Calculated properties

* hexagonal TaNbC2 [P-6m2]: DFT (LDA) mean density of states in a window of roughly ±0.2 eV centred on EF 0.415 states/eV per atom, avg. Fermi velocity vF 6.390 10⁵ m/s
* hcp Co, (10-10) slab, film 6.4 angstroms in thickness: DFT-PBEsol mean NN distance 2.400 Å, height difference between the highest and lowest nuclei in the film 4.801 Å, smallest interatomic separation 2.394 Å
* rhombohedral Al4As3Sb [R3m], (11-20) slab, film 8.3 angstroms in thickness: DFT-PBE ionisation energy 5.14 eV
* 2H-PbI2: r2SCAN+rVV10 computed electronic band gap 2.53 eV; vs measured: band gap 2.5 eV (earlier measurements by other methods)